Computed values

## Ruddlesden-Popper Sr2TiO4, -1% uniaxial strain along [100]
rigid-ion Morse (force field) results
cell volume per atom: 13.8 Å3/atom
experiment: unstrained Sr2TiO4 (I4/mmm): volume = 13.58 Å³/atom (diffraction)

## ScYAl2O6 (space group P-3m1)
B3LYP results
computed lowest direct band-gap energy E_dir: 6.475 eV